| Compound | Space group | System | Theory | Remark | net magnetic moment μ [μB/atom] | measured |
|---|---|---|---|---|---|---|
| Co4TaTi5(110) slab | P4/mmm, tetragonal | 8.3 Å film | r2SCAN | doubtful | 0.10 | - |
| Mg2MnNi3 | P63/mmc | - | r2SCAN | - | 0.68 | - |
| PtNiMn2S4O16 | C2/m, monoclinic | - | LDA+U | - | 0.42 | - |
| Fe8Zr2SiGe3 | Amm2, orthorhombic | - | HISS | doubtful: the cell isn't fully relaxed | 1.67 | - |
| MnBiS2Br | C2/m | (100) surface, 18.7 Å film | r2SCAN | not the ground state | 1.00 | - |
| ZrMnSrN3(001) slab | P21/m, monoclinic | 14.6 Å film | HISS | - | 0.47 | - |
| IrKF6 | - | (11-20) slab, about 8 Å thick (on the ordered crystal's own axes) | PBEsol | - | 0.25 | - |
| ferberite (FeWO4) | P2/c | (001) surface, 7.4 Å film | BEEF-vdW | - | 0.67 | - |
| FeCoPdNi | P4mm | - | HSE06 | - | 1.55 | Fe0.25Co0.25Ni0.25Pd0.25 (alloy, Fm-3m): saturation moment per atom = 1.478 μB (magnetization isotherm at 50 K) |
| Li3SbNi2O6 | C2/m | (010) surface, 4.5 Å film | HSE06 | - | 0.33 | - |
| MnZrS3 | P21/m | - | HSE06 | - | 1.00 | - |
| CoFe5(11-20) slab | P-3m1, trigonal | 4.0 Å film | HSE12s | - | 2.87 | - |
| Heusler AlCo2Ta(110) slab | - | 4.2 Å film | HSE06 | - | 0.50 | - |
| H2V2O5 | C2/m | - | r²SCAN+D3(BJ) | - | 0.22 | - |
| U2PN2 | I4/mmm, tetragonal | - | HSE06 | - | 0.59 | - |
| MoRbPO5Cl | P4/nmm, tetragonal | - | PBEsol+SOC | - | 0.11 | - |